Calculated properties

CSi (Imm2), -1.5% isotropic strain within the (001) plane / PBEsol (remark: without LO-TO splitting) / highest zone-center phonon: 952 cm⁻¹; vs experimental value: unstrained CSi (3C (zinc blende), F-43m): highest zone-centre phonon 797.5 cm⁻¹ (292 K, FTIR reflectance)
Cd2MgSe5Zn2 (R3m) / PET-MAD-S 1.6 (machine-learned potential) (remark: without LO-TO splitting) / highest zone-center phonon: 322 cm⁻¹
PdTe2 (Pnnm), with the lattice vectors of NiTe2 / PET-OMat-S (machine-learned potential) (remark: without LO-TO splitting) / highest zone-center phonon: 213 cm⁻¹
InO7SbY2 (Ama2), with the lattice vectors of Y2InBiO7 / r²SCAN (remark: without LO-TO splitting) / highest zone-center phonon: 761 cm⁻¹
AgIn3P2Te2 (P-4m2) / PET-MAD-S 1.6 (machine-learned potential) (remark: without LO-TO splitting) / highest zone-center phonon: 303 cm⁻¹
CuIrPt2 (Pmmm) / r²SCAN (remark: without LO-TO splitting) / highest zone-center phonon: 199 cm⁻¹
BaSrHf3Se8 (Cm) / r²SCAN (remark: without LO-TO splitting) / highest zone-center phonon: 214 cm⁻¹
H4I3NSn (R3) / MACE-MPA-0 (machine-learned potential) (remark: without LO-TO splitting) / highest zone-center phonon: 3193 cm⁻¹
Bi2CaMgRb2 (P-4m2) / PET-OMat-S (machine-learned potential) (remark: without LO-TO splitting) / highest zone-center phonon: 193 cm⁻¹
stannite CdCu2SiTe4 (I-42m), ε_biax = +1.5% in the (001) plane, all other strains zero / PET-OMAD-S (machine-learned potential) (remark: without LO-TO splitting) / highest zone-center phonon: 332 cm⁻¹
Li2ZnGeTe4 (I-4) / PET-OMat-S (machine-learned potential) (remark: without LO-TO splitting) / highest zone-center phonon: 318 cm⁻¹
HfS2Te2Zr (Cm), ε_biax = +2% in the (100) plane, all other strains zero / rVV10 (remark: without LO-TO splitting) / highest zone-center phonon: 284 cm⁻¹
TiAl (P63/mmc) / r²SCAN (remark: without LO-TO splitting) / highest zone-center phonon: 356 cm⁻¹
S (Cmme) / PET-OMAD-S+D3(BJ) (machine-learned potential) (remark: without LO-TO splitting) / highest zone-center phonon: 699 cm⁻¹; vs experimental value: S (Fddd): highest zone-centre phonon 477 cm⁻¹ (the highest of the modes with A_g symmetry, below 20 K, by vibrational spectroscopy)
Ba2In2O5 (Ima2) / r²SCAN (remark: without LO-TO splitting) / highest zone-center phonon: 643 cm⁻¹
LiSeS7 (Cm) / r2SCAN+D3(BJ) (remark: without LO-TO splitting) / highest zone-center phonon: 702 cm⁻¹
Ag4Al (Immm), pressure: 10 GPa / r²SCAN (remark: without LO-TO splitting) / highest zone-center phonon: 254 cm⁻¹
Hg2Zn2STe3 (Pm) / PBEsol+D3 (remark: without LO-TO splitting) / highest zone-center phonon: 274 cm⁻¹
AgKS2Zn (P2/c) / SevenNet-l3i5 (machine-learned potential) (remark: without LO-TO splitting) / highest zone-center phonon: 309 cm⁻¹
Cd4Se5Sn (I-4) / MACE-MPA-0 (machine-learned potential) (remark: without LO-TO splitting) / highest zone-center phonon: 159 cm⁻¹
GeSb2Se4 (R-3m) / rVV10 (remark: without LO-TO splitting) / highest zone-center phonon: 192 cm⁻¹
Cd3AsClI2 (Pm) / PBEsol (remark: without LO-TO splitting) / highest zone-center phonon: 240 cm⁻¹
ordered Si0.1Ge0.9 (I-4m2), -0.8% axial strain in the [110] direction / Tersoff (force field) (remark: without LO-TO splitting) / highest zone-center phonon: 433 cm⁻¹
Cu2GeMgSeTe3 (Cm), with the lattice vectors of MgCu2SiTe3Se / PBEsol (remark: without LO-TO splitting) / highest zone-center phonon: 282 cm⁻¹